Computed values

Ba2CdSnH8 (P4mm), -3% biaxial strain in the (001) plane
functional: PBE+D3(BJ)
unit cell dimension a: 4.018 angstrom
unit-cell parameter c: 10.51 angstrom
crystallographic density Dx: 5.029 g/cc
mean nearest-neighbour (NN) spacing: 2.186 angstrom
minimum first-shell distance around Ba: 2.543 angstrom
largest Ba–ligand distance in the first coordination shell: 3.018 angstrom

Fe2Hg9K (P6/mmm)
functional: r²SCAN+rVV10
magnetic moment per atom: 0.50 μB per atom

PbTiN2 (P4/nmm), -3.6% biaxial strain in the (100) plane
functional: PET-OMAD-S (machine-learned potential)
volume per atom: 13.4 A^3/atom

AsBIn2P2 (Imm2)
functional: PBE
volume per atom: 21.5 A^3/atom

ordered K0.5Li0.5TaO3 (C2), under biaxial strain of +2% in the (010) plane
functional: PBE0@PBE
computed Eg (direct): 6.928 eV

ScInN2 (Pna21)
functional: LDA
average electron effective mass: 0.50 mₑ

B3O6Sb (C2)
functional: LDA
formation energy per atom: -2.35 eV/atom

La2CoCuSb4 (P-4m2), +1.5% biaxial strain in the (001) plane
functional: MACE-MPA-0 (machine-learned potential)
E_strained − E_unstrained: 4.011 meV atom⁻¹
direction-averaged in-plane stress σip (positive for tension): 1.702 GPa

elpasolite F6K2LiSc (Fm-3m), at p = 6 GPa
functional: PBE
Poisson's ratio from the Hill-averaged bulk and shear moduli: 0.297
longitudinal sound velocity vl (polycrystalline): 6.121 km s⁻¹
S-wave velocity of the polycrystalline material: 3.289 km s⁻¹
θD^el: 468.0 K

Li6CoSn2 (P-62m)
functional: PET-OMat-S (machine-learned potential)
Hill-averaged shear modulus GH: 17.71 GPa
Young's modulus (Voigt–Reuss–Hill average): 44.82 GPa
elastic modulus C11: 58.64 GPa
elastic modulus C12: 19.75 GPa
elastic modulus C13: 11.23 GPa
elastic modulus C33: 86.74 GPa

O6PbSrTi2 (I-42m), under biaxial strain of +1% in the (001) plane
functional: PET-OMAD-S (machine-learned potential)
volume per atom: 12.0 A^3/atom

B2 AlCo (Pm-3m)
functional: LDA
incompressibility: 211 GPa
experiment: bulk modulus 162 GPa

BiHgS2 (P3m1)
functional: LDA
density of states within about 0.2 eV of the Fermi energy: 0.418 states/eV per atom
average Fermi velocity: 4.356 10⁵ m/s

LaBiAl2O6 (I-42m), +1.2% biaxial strain in the (001) plane
functional: r2SCAN
unit cell dimension a: 5.389 angstrom
unit-cell parameter c: 7.541 angstrom
crystallographic density Dx: 7.549 g/cc
mean nearest-neighbour (NN) spacing: 2.022 angstrom
minimum first-shell distance around O: 1.885 angstrom
largest O–ligand distance in the first coordination shell: 1.926 angstrom

cubic NSc
functional: PBEsol
incompressibility: 214 GPa
experiment: bulk modulus 221 GPa (powder, synchrotron XRD in a diamond anvil cell to 53.9 GPa)

N2OZr2 (C2/m)
functional: PBE
shortest Zr nearest-neighbor distance: 2.076 angstrom

CaFeO6SrTa (F-43m)
functional: SCAN
maximum site-projected spin moment: 4.156 μ_B

Ba2BiPbS6 (C2/m)
functional: PBE
volume per atom: 28.6 A^3/atom

Al2AsN (P4/mmm), under uniaxial strain of -4.5% in the [100] direction
functional: PBE+D3(BJ)
remark: without LO-TO splitting
highest Γ-point phonon frequency: 471 cm⁻¹

LiMg2Pt (Fm-3m), +1% biaxial strain in the (001) plane, other dimensions held
functional: PBE
lowest optical phonon frequency at Γ (imaginary shown as negative): 144.5 cm⁻¹

4H-SZn
functional: LDA
unit cell dimension a: 3.748 angstrom
unit-cell parameter c: 12.28 angstrom
crystallographic density Dx: 4.335 g/cc
mean nearest-neighbour (NN) spacing: 2.296 angstrom
experiment: a = 3.81, c = 12.45 Å (4H); SZn (phase not stated): density 4.088 g/cm³ (single crystal, 300 K)

AlO3Y (Imma), under biaxial strain of -2% in the (001) plane
functional: PBEsol
hole effective mass mh* harmonically averaged over directions: 0.952 mₑ
E_strained − E_unstrained: 10.26 meV atom⁻¹
direction-averaged in-plane stress σip (positive for tension): -8.285 GPa

O4TiV (I-4m2), at p = 8 GPa
functional: PBEsol
volume per atom: 10.4 A^3/atom

BGe2V (R3m)
functional: PET-MAD-S 1.6 (machine-learned potential)
elastic modulus C11: 184.1 GPa
elastic modulus C12: 100.3 GPa
elastic modulus C13: 84.38 GPa
elastic modulus C33: 131.5 GPa
elastic modulus C44: -865.3 GPa